Computed values

Ga3PAsSb (space group P3m1) by DFT (PBEsol) → density 5.099 g/cm³, mean distance to the nearest neighbour 2.435 Å, lattice constant a 4.059 Å, lattice constant c 9.968 Å, mean distance from the Ga site to its 4 nearest neighbours 2.490 Å
4H-carborundum, (0001)-plane biaxial strain: +1% by PET-OMat-S (machine-learned potential) → volume 11 Å³/atom; vs experiment: unstrained SiC (R3m): volume = 10.33 Å³/atom (diffraction)